With Boltzmann equation in the hybrid HSE06, we obtain for ordered Mg0.75Zn0.25Te (#215) (temperature: 300) an average κ_L at 300 K (HSE06, BTE) of 11.29 W/m-K, a HSE06-BTE phonon thermal conductivity at 300 K, minimised over all directions of 11.29 W/m-K, a lattice thermal conductivity anisotropy ratio κ_max/κ_min at 300 K (BTE, HSE06) of 1.00, an average phonon linewidth-to-frequency ratio at 300 K from the Boltzmann transport equation with HSE06 of 1.00 % and a coherence (tunnelling) conductivity normalised to total κ_L at 300 K (HSE06 + BTE) of 1.00 %. With Boltzmann equation in the hybrid HSE06, we obtain for Mo2O3 (#167) (temperature: 300) (remark: without scattering by spins, k-mesh untested) an average κ_L at 300 K (HSE06, BTE) of 8.42 W/m-K, a HSE06-BTE phonon thermal conductivity at 300 K, minimised over all directions of 4.58 W/m-K and a lattice thermal conductivity anisotropy ratio κ_max/κ_min at 300 K (BTE, HSE06) of 3.51. With Boltzmann equation in the hybrid HSE06, we obtain for Gd2HgO4 (#164) (temperature: 300) (remark: without scattering by spins) an average κ_L at 300 K (HSE06, BTE) of 5.63 W/m-K, a HSE06-BTE phonon thermal conductivity at 300 K, minimised over all directions of 5.57 W/m-K and a lattice thermal conductivity anisotropy ratio κ_max/κ_min at 300 K (BTE, HSE06) of 1.03. Calculations on Al4TiO8 (C2/m) (temperature: 300) with Boltzmann equation in the hybrid HSE06 yield an average κ_L at 300 K (HSE06, BTE) of 19.04 W/m-K, a HSE06-BTE phonon thermal conductivity at 300 K, minimised over all directions of 11.13 W/m-K, a lattice thermal conductivity anisotropy ratio κ_max/κ_min at 300 K (BTE, HSE06) of 2.76, an average phonon linewidth-to-frequency ratio at 300 K from the Boltzmann transport equation with HSE06 of 1.31 % and a coherence (tunnelling) conductivity normalised to total κ_L at 300 K (HSE06 + BTE) of 3.61 %. With Boltzmann equation in the hybrid HSE06, we obtain for Al4B6O15 (#146) (temperature: 300) an average κ_L at 300 K (HSE06, BTE) of 14.33 W/m-K, a HSE06-BTE phonon thermal conductivity at 300 K, minimised over all directions of 10.14 W/m-K, a lattice thermal conductivity anisotropy ratio κ_max/κ_min at 300 K (BTE, HSE06) of 2.24, an average phonon linewidth-to-frequency ratio at 300 K from the Boltzmann transport equation with HSE06 of 0.84 % and a coherence (tunnelling) conductivity normalised to total κ_L at 300 K (HSE06 + BTE) of 3.07 %. Calculations on Mg2ZrO4 (C2/m) (temperature: 300) with Boltzmann equation in the hybrid HSE06 yield an average κ_L at 300 K (HSE06, BTE) of 13.07 W/m-K, a HSE06-BTE phonon thermal conductivity at 300 K, minimised over all directions of 8.89 W/m-K, a lattice thermal conductivity anisotropy ratio κ_max/κ_min at 300 K (BTE, HSE06) of 1.85, an average phonon linewidth-to-frequency ratio at 300 K from the Boltzmann transport equation with HSE06 of 2.16 % and a coherence (tunnelling) conductivity normalised to total κ_L at 300 K (HSE06 + BTE) of 2.88 %. Calculations on HgCdS2 (P3m1) (temperature: 300) with Boltzmann equation in the hybrid HSE06 yield an average κ_L at 300 K (HSE06, BTE) of 3.29 W/m-K, a HSE06-BTE phonon thermal conductivity at 300 K, minimised over all directions of 2.57 W/m-K, a lattice thermal conductivity anisotropy ratio κ_max/κ_min at 300 K (BTE, HSE06) of 1.42, an average phonon linewidth-to-frequency ratio at 300 K from the Boltzmann transport equation with HSE06 of 2.90 % and a coherence (tunnelling) conductivity normalised to total κ_L at 300 K (HSE06 + BTE) of 3.00 %. Calculations on CuZn2AlS4 (I-42m) (temperature: 300) with Boltzmann equation in the hybrid HSE06 yield an average κ_L at 300 K (HSE06, BTE) of 11.08 W/m-K, a HSE06-BTE phonon thermal conductivity at 300 K, minimised over all directions of 10.86 W/m-K, a lattice thermal conductivity anisotropy ratio κ_max/κ_min at 300 K (BTE, HSE06) of 1.06, an average phonon linewidth-to-frequency ratio at 300 K from the Boltzmann transport equation with HSE06 of 2.56 % and a coherence (tunnelling) conductivity normalised to total κ_L at 300 K (HSE06 + BTE) of 1.24 %. Calculations on sulvanite Cu3NbS4 (temperature: 300) with Boltzmann equation in the hybrid HSE06 yield an average κ_L at 300 K (HSE06, BTE) of 3.90 W/m-K, a HSE06-BTE phonon thermal conductivity at 300 K, minimised over all directions of 3.90 W/m-K, a lattice thermal conductivity anisotropy ratio κ_max/κ_min at 300 K (BTE, HSE06) of 1.00, an average phonon linewidth-to-frequency ratio at 300 K from the Boltzmann transport equation with HSE06 of 2.95 % and a coherence (tunnelling) conductivity normalised to total κ_L at 300 K (HSE06 + BTE) of 2.99 %. In experiments on it, the thermal conductivity is 2.71 W/(m K) (polycrystal, 323 K, laser flash). With Boltzmann equation in the hybrid HSE06, we obtain for Mg2AlAsN4 (#31) (temperature: 300) an average κ_L at 300 K (HSE06, BTE) of 67.48 W/m-K, a HSE06-BTE phonon thermal conductivity at 300 K, minimised over all directions of 50.56 W/m-K, a lattice thermal conductivity anisotropy ratio κ_max/κ_min at 300 K (BTE, HSE06) of 1.54, an average phonon linewidth-to-frequency ratio at 300 K from the Boltzmann transport equation with HSE06 of 0.41 % and a coherence (tunnelling) conductivity normalised to total κ_L at 300 K (HSE06 + BTE) of 0.34 %. Calculations on NiO (#225) (temperature: 300) with Boltzmann equation in the hybrid HSE06 (remark: without scattering by spins) yield an average κ_L at 300 K (HSE06, BTE) of 39.92 W/m-K, a HSE06-BTE phonon thermal conductivity at 300 K, minimised over all directions of 39.92 W/m-K and a lattice thermal conductivity anisotropy ratio κ_max/κ_min at 300 K (BTE, HSE06) of 1.00. In experiments on NiO (Fm-3m), the thermal conductivity is 20 W/(m K) (ceramic, 300 K, 11.5% porosity). With Boltzmann equation in the hybrid HSE06, we obtain for SrNi2F6 (#162) (temperature: 300) (remark: without scattering by spins) an average κ_L at 300 K (HSE06, BTE) of 5.01 W/m-K, a HSE06-BTE phonon thermal conductivity at 300 K, minimised over all directions of 3.99 W/m-K and a lattice thermal conductivity anisotropy ratio κ_max/κ_min at 300 K (BTE, HSE06) of 1.38.